At the rev-vdW-DF2 level, PdTeSe [P-3m1] shows a mean atomic volume of 22.4 Å3/atom.

When CsAlF4 (P-62m) is measured, the volume is 16.12 Å³/atom (diffraction). According to r2SCAN+rVV10, CsAlF₄ (cesium aluminum fluoride) [P-62m, No. 189] has a mean atomic volume of 15.6 Å3/atom.

According to HSE06, langasite-type NbGa₃Ba₃Si₂O₁₄ has a mean atomic volume of 14.3 Å3/atom.

At the r2SCAN level, Mg₃TeSe₂ [Cc, No. 9] shows a mean atomic volume of 28.6 Å3/atom.

Measurements on Na3Y3B4O12 (P63mc) find a volume of 13.59 Å³/atom (293 K, diffraction). According to r2SCAN+rVV10, Na₃Y₃B₄O₁₂ [P6₃mc, No. 186] has a mean atomic volume of 13.5 Å3/atom.

According to r2SCAN+rVV10, ZnInGaTeS3 [P2/m] has a mean atomic volume of 24.0 Å3/atom.

At the r2SCAN level, CdZn₄O₅ (cadmium zinc oxide) [I-4m2, No. 119] shows a mean atomic volume of 12.6 Å3/atom.

At the HSE06 level, CdPt₃O₆ (cadmium platinum oxide) [Cmmm, No. 65] shows a mean atomic volume of 11.6 Å3/atom.

At the r2SCAN level, Hf₂CdC (hafnium cadmium carbide) [P6₃/mmc, No. 194] shows a mean atomic volume of 17.5 Å3/atom.

According to HSE06, Ba₂Sc₂O₅ (barium scandium oxide) [Ima2, No. 46] has a mean atomic volume of 16.2 Å3/atom.

Measurements on FeB4 (Pnnm) find a volume of 7.28 Å³/atom (diffraction). According to r2SCAN, oP10-FeB₄ has a mean atomic volume of 7.1 Å3/atom.

According to r2SCAN+rVV10, C14 Al₂Hf [P6₃/mmc, No. 194] has a mean atomic volume of 17.0 Å3/atom.

According to r2SCAN, L12 Mn₃Ge [Pm-3m, No. 221] has a mean atomic volume of 13.8 Å3/atom.

At the r2SCAN level, Sr2MnZn2As2O2 [I4/mmm] shows a mean atomic volume of 17.7 Å3/atom.

Experiment gives SnPdZr (F-43m) a volume of 21.05 Å³/atom (diffraction). According to r2SCAN, half-Heusler SnPdZr has a mean atomic volume of 21.4 Å3/atom.

At the HSE06 level, PbTi₂O₅ (lead titanium oxide) [Pmmn, No. 59] shows a mean atomic volume of 14.2 Å3/atom.

As measured, Ta2Ni3S8 (Pbam) has a volume of 18.10 Å³/atom (diffraction). According to r2SCAN, Ta₂Ni₃S₈ (tantalum nickel sulfide) [Pbam, No. 55] has a mean atomic volume of 18.9 Å3/atom.

According to r2SCAN+rVV10, Ga2GeSe [I-42d] has a mean atomic volume of 23.5 Å3/atom.

According to r2SCAN, Tl₃NbS₄ (thallium niobium sulfide) [I-43m, No. 217] has a mean atomic volume of 28.9 Å3/atom.

At the r2SCAN level, the Ac-Hg-Sn compound Ac₂Hg₂Sn₃ [C2/m, No. 12] shows a mean atomic volume of 29.8 Å3/atom.

At the optB86b-vdW level, Ac₂C₂I [C2/c, No. 15] shows a mean atomic volume of 25.7 Å3/atom.

According to r2SCAN+rVV10, V₂O₅H₂ [C2/m, No. 12] has a mean atomic volume of 9.4 Å3/atom.

When Co3Ta (Pm-3m) is measured, the volume is 12.36 Å³/atom (diffraction). At the r2SCAN level, L12 Co₃Ta [Pm-3m, No. 221] shows a mean atomic volume of 11.8 Å3/atom.

According to r2SCAN, HfZrO₄ (hafnium zirconium oxide) [P-4m2, No. 115] has a mean atomic volume of 11.2 Å3/atom.

According to r2SCAN+rVV10, half-Heusler RuVSb has a mean atomic volume of 17.9 Å3/atom.

According to rev-vdW-DF2, SrSbSe₂F [P4/nmm, No. 129] has a mean atomic volume of 24.2 Å3/atom.

At the r2SCAN level, SrGd₂Se₄ (strontium gadolinium selenide) [I-42d, No. 122] shows a mean atomic volume of 25.5 Å3/atom.

According to r2SCAN+rVV10, Ge₄TeSe₃ [R3m, No. 160] has a mean atomic volume of 24.4 Å3/atom.

According to r2SCAN, Ta₃BN₂ [Immm, No. 71] has a mean atomic volume of 11.1 Å3/atom.

According to r2SCAN, ScPdGe [P-62m] has a mean atomic volume of 17.1 Å3/atom.

According to r2SCAN+rVV10, the La-Ni-Zn compound La₂NiZn [P2₁/m, No. 11] has a mean atomic volume of 24.7 Å3/atom.

At the r2SCAN level, YZr2Sn [Cmcm] shows a mean atomic volume of 25.7 Å3/atom.